Calculated properties

We ran MACE-MPA-0 (machine-learned potential) on NiSi2 (nickel disilicide) in No. 58 and found that its mean atomic volume is 14 Å³/atom. As measured, NiSi2 (Fm-3m) has a volume of 13.17 Å³/atom (diffraction).